Calculated properties

compound	space group	theory	remark	result	observed
calcium actinium ruthenium oxide Ca$_{2}$AcRuO$_{6}$	Pc	HSE	-	calculated minimum direct band gap 2.88 eV	-
RbInP$_{2}$S$_{7}$	C2	HSE	-	calculated minimum direct band gap 3.20 eV; calculated E$_{g}$^SOC 3.18 eV	-
C20H11Br2NO2	P-1	HSE	-	calculated minimum direct band gap 2.58 eV; calculated E$_{g}$^SOC 2.51 eV	-
cesium thallium titanium fluoride CsTlTiF$_{6}$	P312	HSE	-	calculated minimum direct band gap 5.33 eV; calculated E$_{g}$^SOC 5.26 eV; calculated direct band gap with SOC 5.30 eV	-
trithiazyl trifluoride	R$\bar{3}$	HSE	-	calculated minimum direct band gap 5.51 eV; calculated E$_{g}$^SOC 5.46 eV	-
Ag$_{2}$MgP$_{2}$S$_{6}$	C2/c	HSE	-	calculated minimum direct band gap 3.71 eV; calculated E$_{g}$^SOC 3.55 eV	-
Li₂CoMnCl₆	R3	HSE	-	calculated minimum direct band gap 4.08 eV	-
Pb(HF$_{2}$)F$_{3}$	C2/c	HSE	-	calculated minimum direct band gap 4.33 eV; calculated E$_{g}$^SOC 4.34 eV; calculated direct band gap with SOC 4.34 eV	-
magnesium manganese oxide MgMnO$_{2}$	Fd$\bar{3}$m	r²SCAN+U	-	calculated minimum direct band gap 2.74 eV	-
CaPO3	P21/c	HSE	-	calculated minimum direct band gap 7.04 eV; calculated E$_{g}$^SOC 6.96 eV	-
AsSCl	P2$_{1}$/c	HSE	-	calculated minimum direct band gap 3.13 eV; calculated E$_{g}$^SOC 2.96 eV	-
strontium gold oxide SrAu$_{2}$O$_{4}$	I4$_{1}$/a	HSE	-	calculated minimum direct band gap 3.27 eV; calculated E$_{g}$^SOC 3.14 eV; calculated direct band gap with SOC 3.14 eV	-
iron mononitride	F$\bar{4}$3m	GW (G₀W₀@HSE06)	-	calculated minimum direct band gap 2.32 eV; calculated E$_{g}$^SOC 1.43 eV; quasiparticle weight at the valence band maximum 0.77; quasiparticle weight at the conduction band minimum 0.73	-
strontium holmium indium chloride SrHoInCl$_{6}$	P$\bar{3}$1c	HSE	4f levels left out	calculated minimum direct band gap 4.55 eV	-
potassium yttrium sulfate	P$\bar{3}$	HSE	-	calculated minimum direct band gap 7.61 eV; calculated E$_{g}$^SOC 7.59 eV	-
cesium iron palladium fluoride CsFePdF$_{6}$	P312	HSE	-	calculated minimum direct band gap 4.17 eV	-
C$_{13}$H$_{28}$N$_{2}$O$_{13}$	P1	HSE	-	calculated minimum direct band gap 7.14 eV; calculated E$_{g}$^SOC 6.97 eV	-
potassium lithium magnesium bromide KLiMgBr$_{4}$	P2$_{1}$/m	HSE	-	calculated minimum direct band gap 5.21 eV; calculated E$_{g}$^SOC 5.15 eV	-
potassium sodium protactinium bromide KNaPaBr$_{6}$	P$\bar{3}$1c	r²SCAN+rVV10	-	calculated minimum direct band gap 1.28 eV; calculated E$_{g}$^SOC 1.03 eV	-
rubidium bismuth manganese fluoride RbBiMnF$_{6}$	P312	HSE	-	calculated minimum direct band gap 4.76 eV; calculated E$_{g}$^SOC 4.19 eV	-
Cu$_{2}$NiMn$_{3}$(PO$_{4}$)$_{6}$	P1	r²SCAN+U	-	calculated minimum direct band gap 1.02 eV	-
CsAgNiCl6	P312	HSE	-	calculated minimum direct band gap 1.41 eV	-
potassium thallium manganese chloride K$_{2}$TlMnCl$_{8}$	P$\bar{1}$	HSE	-	calculated minimum direct band gap 2.09 eV; calculated E$_{g}$^SOC 2.06 eV	-
praseodymium yttrium copper oxide PrYCu$_{2}$O$_{4}$	P$\bar{3}$m1	HSE	4f levels left out	calculated minimum direct band gap 3.92 eV	-
Pr(NH$_{2}$SO$_{3}$)$_{3}$·2H$_{2}$O	P$\bar{1}$	HSE	4f levels left out	calculated minimum direct band gap 7.46 eV	-
bismuth manganese fluoride Bi$_{2}$MnF$_{8}$	C2/m	HSE	-	calculated minimum direct band gap 5.09 eV; calculated E$_{g}$^SOC 4.42 eV	-
nickel antimonate	P4$_{2}$/mnm	GW (G₀W₀@r²SCAN)	-	calculated minimum direct band gap 2.23 eV; calculated E$_{g}$^SOC 2.21 eV; quasiparticle weight at the valence band maximum 0.70; quasiparticle weight at the conduction band minimum 0.82	NiSb2O6 (tetragonal trirutile, P42/mnm): band gap = 3.2 eV (powder, nanostructure, UV-vis absorption)
mercury cadmium telluride Hg$_{3}$CdTe$_{4}$	Pmn2$_{1}$	HSE	-	calculated minimum direct band gap 0.38 eV; calculated E$_{g}$^SOC 0.08 eV; calculated direct band gap with SOC 0.08 eV	-
FrSbO(OH)$_{4}$	P$\bar{1}$	HSE	-	calculated minimum direct band gap 5.33 eV; calculated E$_{g}$^SOC 5.19 eV; calculated direct band gap with SOC 5.30 eV	-
C13H14N4OS	P21	HSE	-	calculated minimum direct band gap 3.85 eV; calculated E$_{g}$^SOC 3.81 eV	-
barium calcium bismuth sulfide Ba$_{2}$Ca$_{2}$Bi$_{2}$S	I4/mmm	GW (G₀W₀@r²SCAN)	-	calculated minimum direct band gap 1.34 eV; quasiparticle weight at the valence band maximum 0.76; quasiparticle weight at the conduction band minimum 0.77; calculated E$_{g}$^SOC 0.83 eV; calculated direct band gap with SOC 0.83 eV	-
RbK2Ag3Bi2	R-3m	HSE	-	calculated minimum direct band gap 1.49 eV; calculated E$_{g}$^SOC 1.10 eV; calculated direct band gap with SOC 1.10 eV	-